Formula	Symmetry	System	Theory	Remark	Result	experiment
Bi2Ge3O9	P63/m, hexagonal	bismuth-site indium, 1/4 substitution	DFT (LDA)	-	calculated maximum bandgap in the neighbourhood of the Fermi energy 2.174 eV; calculated energy of the lowest unoccupied state relative to the highest occupied state 2.174 eV	-
AsOF	P21/c, monoclinic	arsenic-site magnesium, 1/8 substitution	GW (G0W0@r²SCAN)	doubtful	calculated maximum bandgap in the neighbourhood of the Fermi energy 3.227 eV	-
FeLiSi2O6 pyroxene	C2/c, monoclinic	-	hybrid DFT (HSE06)	not the ground state	calculated maximum bandgap in the neighbourhood of the Fermi energy 3.992 eV; calculated energy of the lowest unoccupied state relative to the highest occupied state 3.992 eV; maximum site-projected spin moment 4.157 μ_B	-
Pb2MgSSe2	P3m1, trigonal	neutral magnesium vacancy, 24-atom host supercell	AM05	-	calculated maximum bandgap in the neighbourhood of the Fermi energy 0.290 eV; calculated energy of the lowest unoccupied state relative to the highest occupied state 0.000 eV	-
Zn3CdS3Se	Pma2, orthorhombic	-	DFT-PBEsol	-	calculated maximum bandgap in the neighbourhood of the Fermi energy 1.454 eV; calculated energy of the lowest unoccupied state relative to the highest occupied state 1.454 eV	-
AuRuTa	I4mm, tetragonal	-	hybrid DFT (HSE06)	-	calculated maximum bandgap in the neighbourhood of the Fermi energy 0.453 eV; calculated energy of the lowest unoccupied state relative to the highest occupied state 0.453 eV	-
SnIn2Te	I-42d, tetragonal	tin-site germanium, 1/8 substitution	hybrid DFT (HSE06)	-	calculated maximum bandgap in the neighbourhood of the Fermi energy 0.210 eV; calculated energy of the lowest unoccupied state relative to the highest occupied state 0.210 eV	-
ZnMg2O3	P4/mmm, tetragonal	zinc-site cadmium, 1/8 substitution	GW (G0W0@PBEsol)	-	calculated maximum bandgap in the neighbourhood of the Fermi energy 3.454 eV; calculated energy of the lowest unoccupied state relative to the highest occupied state 3.454 eV	-
PbCa2SrTe4	P2/m, monoclinic	-	hybrid DFT (HSE06)	-	calculated maximum bandgap in the neighbourhood of the Fermi energy 2.696 eV; calculated energy of the lowest unoccupied state relative to the highest occupied state 2.696 eV	-
Al4GaBN6	P3, trigonal	neutral gallium vacancy, 72-atom host supercell	evGW0@r²SCAN	-	calculated maximum bandgap in the neighbourhood of the Fermi energy 2.872 eV; calculated energy of the lowest unoccupied state relative to the highest occupied state 1.806 eV	-
BiSrAsO5	P-1, triclinic	neutral arsenic vacancy, 32-atom host supercell	hybrid DFT (HSE06)	-	calculated maximum bandgap in the neighbourhood of the Fermi energy 2.455 eV; calculated energy of the lowest unoccupied state relative to the highest occupied state 2.455 eV; net spin magnetic moment per cell 1 μ_B; maximum site-projected spin moment 0.330 μ_B	-
UPb2TeO8	P21/c	neutral Pb vacancy, 24-atom cell	B3PW91	-	calculated maximum bandgap in the neighbourhood of the Fermi energy 2.047 eV; calculated energy of the lowest unoccupied state relative to the highest occupied state 2.047 eV	-
TeO3	R-3c	Be substituting for Te, 1 in 8	DFT-PBEsol	-	calculated maximum bandgap in the neighbourhood of the Fermi energy 0.920 eV; calculated energy of the lowest unoccupied state relative to the highest occupied state 0.000 eV	undoped TeO3 (R-3c): band gap 3.1 eV (reanalysis of a published diffuse reflectance spectrum)
PtCuCaO4	Imma, orthorhombic	-	LC-ωPBE	-	calculated maximum bandgap in the neighbourhood of the Fermi energy 8.195 eV; calculated energy of the lowest unoccupied state relative to the highest occupied state 8.195 eV; maximum site-projected spin moment 0.712 μ_B	-
Cd4Mg2S3Se3	P3m1, trigonal	selenium-site bromine (next to 4 Cd), 1/12 substitution	hybrid DFT (HSE06)	-	calculated maximum bandgap in the neighbourhood of the Fermi energy 1.672 eV; calculated energy of the lowest unoccupied state relative to the highest occupied state 0.000 eV	-
wurtzite AlN	P63mc	Ag substituting for Al, 1 in 36	HSE12s	doubtful: the run may have ended in a false, metastable or unconverged electronic or spin state	calculated maximum bandgap in the neighbourhood of the Fermi energy 3.400 eV; calculated energy of the lowest unoccupied state relative to the highest occupied state 0.000 eV	undoped AlN (2H, P63mc): band gap 6.2 eV (direct)
Zn4S2SeTe	P-4m2, tetragonal	neutral sulfur vacancy, 32-atom host supercell	r²SCAN0	-	calculated maximum bandgap in the neighbourhood of the Fermi energy 3.035 eV; calculated energy of the lowest unoccupied state relative to the highest occupied state 3.035 eV	-
Ga2HgSe2Te2	C2, monoclinic	-	DFT (LDA)	-	calculated maximum bandgap in the neighbourhood of the Fermi energy 0.592 eV; calculated energy of the lowest unoccupied state relative to the highest occupied state 0.592 eV	-
zinc metasilicate (ZnSiO3)	R3m, rhombohedral	oxygen-site nitrogen (site 1 of 3), N doping level: 16.7%	evGW@r²SCAN	-	calculated maximum bandgap in the neighbourhood of the Fermi energy 2.395 eV; calculated energy of the lowest unoccupied state relative to the highest occupied state 2.395 eV	-
pyrite-type GeN2	-	-	hybrid DFT (HSE06)	-	calculated maximum bandgap in the neighbourhood of the Fermi energy 3.871 eV; calculated energy of the lowest unoccupied state relative to the highest occupied state 3.871 eV	-
ordered In0.5Al0.5P	Cm, monoclinic	phosphorus-site arsenic (site 1 of 6), 1/18 substitution	hybrid DFT (HSE06)	-	calculated maximum bandgap in the neighbourhood of the Fermi energy 2.146 eV; calculated energy of the lowest unoccupied state relative to the highest occupied state 2.146 eV	In0.5Al0.5P (zincblende random alloy, F-43m): smallest direct gap 2.6 eV (film, low-temperature optical absorption)
zinc aluminate spinel	-	zinc-site carbon, 1/8 substitution	M06-SX	-	calculated maximum bandgap in the neighbourhood of the Fermi energy 4.648 eV; calculated energy of the lowest unoccupied state relative to the highest occupied state 4.648 eV	-
Al2Na2SSe3	C2, monoclinic	neutral selenium vacancy (site 2 of 2), 48-atom host supercell	hybrid DFT (HSE06)	-	calculated maximum bandgap in the neighbourhood of the Fermi energy 3.402 eV; calculated energy of the lowest unoccupied state relative to the highest occupied state 3.402 eV	-
Cd3Mg3STe5	P3m1, trigonal	-	RS-DDH	-	calculated maximum bandgap in the neighbourhood of the Fermi energy 1.657 eV; calculated energy of the lowest unoccupied state relative to the highest occupied state 1.657 eV	-